Computed values

MnNi2CuN in P4/mmm by r2SCAN (remark: not the ground state) → calculated band gap 0.00 eV
half-Heusler LuNiSb in F-43m by MVS → calculated band gap 0.34 eV
Pd5Ag2Cu in I4/mmm by HSE12 → calculated band gap 0.00 eV
PbGe2Te3 in Cm, +1% biaxial strain in the (001) plane by r2SCAN → calculated band gap 0.70 eV
Fe2Sb2O7 in C2/m by LDA+SOC (remark: not the ground state) → calculated band gap 0.00 eV
Sr3Ga2As4 in C2/m by AM05 → calculated band gap 0.00 eV
rutile SnO2, -1.2% biaxial strain in the (100) plane by r²SCAN-L → calculated band gap 1.38 eV [observed: unstrained SnO2 (rutile, P42/mnm): band gap = 3.5 eV]
BeO in P63/m by DD-RSH-CAM → calculated band gap 10.71 eV [observed: BeO (P63mc): band gap = 10.6 eV]
Mg3Y in Pm-3m by SCAN → calculated band gap 0.00 eV
Ga2SeTe2 in Imm2, +1% biaxial strain in the (001) plane by LC-ωPBE → calculated band gap 6.52 eV [observed: unstrained Ga2SeTe2 (defect zincblende with ordered vacancy planes, F-43m): band gap = 1.22 eV (optical transmission and reflectance)]
AlBNAs in Pmm2 by r²SCAN+SOC → calculated band gap 0.00 eV
Co2AgAl3 in P4/mmm by HSE12 → calculated band gap 0.00 eV